Simulation summary

* orthorhombic silver(I) tricyanomethanide (AgC4N3) in Ima2, freestanding sheet, thickness of 2 layers: rVV10 ionization potential (IP) 6.03 eV
* (10-11)-oriented rhombohedral Ti2Se3 surface in R-3c, film 10.3 angstroms in thickness: r²SCAN+D3(BJ)-ATM ionization potential (IP) 5.08 eV
* PbPo in Fm-3m, (001) surface, 6.6 Å film: HSE12s ionization potential (IP) 4.62 eV
* NaTaN2 in I-42d, (110) surface, 15.0 Å film: HISS ionization potential (IP) 4.71 eV
* (100)-oriented orthorhombic Li4CuNCl2 surface in Immm, film 3.6 angstroms in thickness: HSEsol ionization potential (IP) 5.23 eV
* (100)-oriented orthorhombic ordered Cd0.8Zn0.2S surface in Imm2, film 4.0 angstroms in thickness: HSE06 ionization potential (IP) 6.64 eV
* monoclinic SnI2O6F2 in P21, freestanding sheet, 1L: HISS ionization potential (IP) 8.80 eV
* (001)-oriented monoclinic KAuS3 surface in C2/c, film 13.8 angstroms in thickness: r²SCAN+D3(BJ)-ATM ionization potential (IP) 5.09 eV
* (010)-oriented monoclinic NaHClBr surface in Cm, film 8.8 angstroms in thickness: TASK ionization potential (IP) 7.18 eV
* tetragonal stannous selenide (SnSe) in I4/mmm, (110) surface plane, film 9.1 angstroms in thickness: r²SCAN ionization potential (IP) 4.48 eV; vs experiment: SnSe (orthorhombic (GeS-type, Pnma)): ionisation energy = 4.92 eV ((100) face, XPS secondary cut-off)
* RhSbS3, Ir substituting for Rh in a sheet, 1 in 8: PBEsol ionization potential (IP) 4.99 eV
* CsLiPbSe2, film with its surfaces parallel to the (001) planes, approximately 10 Å thick, indexed in the ordered unit cell, with K on the outermost Cs sites: mTASK ionization potential (IP) 4.01 eV
* Ge5Si in P21/m, (010) surface, 8.0 Å film, hydrogen-capped: LDA ionization potential (IP) 4.58 eV
* AgInSe2, (11-20) film, about 9 Å thick (on the ordered crystal's own axes): PBEsol ionization potential (IP) 5.45 eV
* CsTlTe in P3m1, (11-20) surface, 9.9 Å film: PBEsol ionization potential (IP) 3.70 eV
* (100)-oriented tetragonal Na2ZnSiSe4 surface in I-4, film 16.6 angstroms in thickness: HSE06 ionization potential (IP) 6.37 eV
* GeSi5 in R32, (10-11) surface, 11.1 Å film, hydrogen-capped: optB86b-vdW ionization potential (IP) 4.80 eV
* (110)-oriented monoclinic RuOsTe4 surface in P2/m, film 12.8 angstroms in thickness: r²SCAN ionization potential (IP) 4.72 eV
* (100)-oriented monoclinic In6PSb5 surface in C2, film 6.8 angstroms in thickness: PBEsol ionization potential (IP) 4.74 eV
* (010)-oriented monoclinic CdZn3Se2Te2 surface in Cm, film 10.5 angstroms in thickness: r²SCAN+D3(BJ) ionization potential (IP) 5.67 eV
* YHSe2, neutral missing Se atom (v_Se) (3-fold site) in a sheet, 32 atoms/cell: HSE06 (remark: doubtful) ionization potential (IP) 6.67 eV
* (010)-oriented orthorhombic AgSnInSe3 surface in Cmcm, film 13.4 angstroms in thickness: PBEsol ionization potential (IP) 4.92 eV
* (010)-oriented monoclinic BaAgVTe3 surface in P21/m, film 8.5 angstroms in thickness: HSE06 ionization potential (IP) 4.97 eV
* plattnerite (plumbic oxide), (001) surface plane, film 6.8 angstroms in thickness: SCAN ionization potential (IP) 7.09 eV